* SrMg2Ga4 in No. 71: DFT (r2SCAN) average volume per atom 22.4 Å^3/atom
* TiNiZn2 in No. 216: DFT (r2SCAN) average volume per atom 13.1 Å^3/atom
* CaPd10P3 in Fm-3m: DFT (r2SCAN) average volume per atom 15.8 Å^3/atom
* Th3B2C3 in No. 10: DFT (r2SCAN) average volume per atom 16.2 Å^3/atom
* MoOCl3 in No. 14: r²SCAN+U+rVV10 average volume per atom 22.9 Å^3/atom
* Hf6MoPt in No. 139: DFT (r2SCAN) average volume per atom 20.1 Å^3/atom
* Sr11Ca3 in No. 71: DFT (r2SCAN) average volume per atom 55.0 Å^3/atom
* CaRhGa in No. 62: DFT (r2SCAN) average volume per atom 19.2 Å^3/atom
* Ti5In4Ga in P4/mmm: DFT (r2SCAN) average volume per atom 18.4 Å^3/atom
* C26H32N4O8Zn in No. 2: r²SCAN+rVV10 average volume per atom 8.6 Å^3/atom
* Ti5Ge2Sb2 in No. 64: DFT (r2SCAN) average volume per atom 18.0 Å^3/atom
* CsTlPaCl6 in No. 163: r²SCAN+rVV10 average volume per atom 34.8 Å^3/atom
* Ga2Te2S in No. 9: r²SCAN+rVV10 average volume per atom 28.5 Å^3/atom
* Cs2SnAs in No. 57: r²SCAN+rVV10 average volume per atom 37.9 Å^3/atom
* EuNi2P2 in I4/mmm: DFT (r2SCAN) average volume per atom 14.6 Å^3/atom; vs lab value: volume = 14.68 Å³/atom (diffraction)
* Mg2CuZn3 in P63/mmc: DFT (r2SCAN) average volume per atom 15.4 Å^3/atom
* Th3P4-type Pa3As4: DFT (r2SCAN) average volume per atom 22.7 Å^3/atom
* Au2ZnIn2 in No. 59: DFT (r2SCAN) average volume per atom 20.4 Å^3/atom
* Ba7IrAu3 in No. 8: DFT (r2SCAN) average volume per atom 40.1 Å^3/atom
* Pt(SeO3)2 in Pa-3: DFT (r2SCAN) average volume per atom 14.0 Å^3/atom
* Hf2NbSi2 in No. 127: DFT (r2SCAN) average volume per atom 17.2 Å^3/atom
* InSb3 in No. 38: r²SCAN+rVV10 average volume per atom 29.5 Å^3/atom
* LaMnGe3 in I4mm: DFT (r2SCAN) average volume per atom 20.2 Å^3/atom
* Cu2AsSe3 in Fdd2: DFT (r2SCAN) average volume per atom 22.3 Å^3/atom
* cubic NaTaO3 in Pm-3m: DFT (r2SCAN) average volume per atom 12.3 Å^3/atom; vs lab value: volume = 12.15 Å³/atom (diffraction)
* Rb2YPuO4 in No. 10: DFT (r2SCAN) average volume per atom 17.8 Å^3/atom
* Co2ZnGe2 in No. 59: DFT (r2SCAN) average volume per atom 13.3 Å^3/atom
* RbTlBe2F6 in No. 74: DFT (r2SCAN) average volume per atom 15.2 Å^3/atom
* RbCaSbBr6 in P312: r²SCAN+rVV10 average volume per atom 37.5 Å^3/atom
* NaMnBrF2 in P21/m: r²SCAN+U average volume per atom 17.9 Å^3/atom
* Sr2LaTaO6 in P21/c: DFT (r2SCAN) average volume per atom 15.1 Å^3/atom
* Ba2NdInS5 in No. 36: r²SCAN+rVV10 average volume per atom 27.2 Å^3/atom